{"compound": "SrHfO3", "space_group": "R-3c", "method": "HSE06 hybrid DFT", "calculated smallest direct gap [eV]": 5.829, "lab value": "SrHfO3 (Pnma): band gap = 6.1 eV (film, spectroscopic ellipsometry)"}
{"compound": "ordered SnSe0.5Te0.5", "space_group": "Cm, #8", "system": "-1% uniaxial strain parallel to [100]", "method": "rev-vdW-DF2", "calculated smallest direct gap [eV]": 0.647}